DFT results

1. Co3 Fe1 Ni2 in P3m1: N12 (remark: doubtful: it includes the strain energy of another functional's geometry) formation energy from the elements 0.0 eV/atom
2. Sb1 Y2 in P4/nmm: HSE06 hybrid DFT formation energy from the elements -1.0 eV/atom
3. Co2NiCu2Al5 in Cm: MACE-MPA-0 (machine-learned potential) formation energy from the elements -0.4 eV/atom
4. ZrCu2Sb in P63/mmc: PET-OMat-S (machine-learned potential) formation energy from the elements -0.2 eV/atom
5. In1 Ni2 in Cmcm: rSCAN (remark: doubtful: it includes the strain energy of another functional's geometry) formation energy from the elements 0.0 eV/atom
6. ThSi2-type barium digermanide in I41/amd: DFT (PBEsol) formation energy from the elements -0.6 eV/atom
7. Ga2 Tl1 in I4/mmm: HSE06 hybrid DFT (remark: doubtful: it relaxed to a cell whose proportions differ from the given one's by over 8%) formation energy from the elements 0.1 eV/atom
8. Fe1 Ga2 Ti6 in P-62m: r2SCAN meta-GGA formation energy from the elements -0.3 eV/atom
9. Sc1 Si2 Ti3 in Fmm2: PET-OMat-S (machine-learned potential) formation energy from the elements -0.6 eV/atom
10. Ru4FeGa5 in P4/mmm: DFT (PBEsol) formation energy from the elements -0.3 eV/atom
11. Pd1 Sn4 in Ccce: DFT (PBEsol) formation energy from the elements -0.3 eV/atom; vs lab value: formation enthalpy -135 kJ/mol
12. Al1 F6 Rb3 in I4/mmm: r2SCAN meta-GGA formation energy from the elements -3.4 eV/atom
13. Se3 Sn2 Zn1 in I4/mmm: r2SCAN meta-GGA formation energy from the elements -0.4 eV/atom
14. Ge2 Hf2 Nb1 in P4/mbm: r2SCAN meta-GGA formation energy from the elements -0.7 eV/atom
15. Co5Ti6 in Immm: HSE06 hybrid DFT formation energy from the elements -0.1 eV/atom
16. Ga1 S2 in P-1: PET-OMat-S+D3(BJ) (machine-learned potential) (remark: doubtful: it relaxed to a cell whose proportions differ from the given one's by over 8%) formation energy from the elements -0.6 eV/atom